{"compound": "Mg₄SnSiO₈", "space_group": "F4̄3m", "method": "DFT (LDA)", "CBM effective mass [m0]": 0.32}
{"compound": "orthorhombic lithium magnesium nitride", "system": "-3% biaxial strain in the (100) plane", "experiment": "LiMgN (Pnma): a = 7.159, b = 3.507, c = 5.014 Å (powder, on the paper's own axes); unstrained LiMgN (antifluorite type): density = 2.41 g/cm³", "method": "DFT-PBEsol", "unit-cell parameter a [Å]": 7.270, "b lattice parameter [Å]": 3.376, "cell length c [Å]": 4.840, "crystal density [g/cm³]": 2.531, "mean distance to the closest neighbouring atom [Å]": 2.054, "shortest Mg nearest-neighbour distance [Å]": 2.085}
{"compound": "magnesium zinc oxide MgZnO₂", "space_group": "P3m1", "system": "+1.5% biaxial strain in the (11-20) plane, other dimensions held", "method": "DFT-PBE", "E(ε) − E(0) [meV atom⁻¹]": 4.307, "avg. in-plane stress (+ = tension) [GPa]": 3.816}
{"compound": "lithium tantalum niobium oxide Li₂TaNbO₆", "space_group": "R3̄", "system": "-3% uniaxial strain along [11-20]", "method": "DFT-PBE", "unit-cell parameter a [Å]": 5.188, "cell length c [Å]": 13.98, "crystal density [g/cm³]": 5.970, "mean distance to the closest neighbouring atom [Å]": 1.970, "shortest Nb nearest-neighbour distance [Å]": 1.978, "distance from niobium to the furthest atom in its first coordination sphere [Å]": 2.000}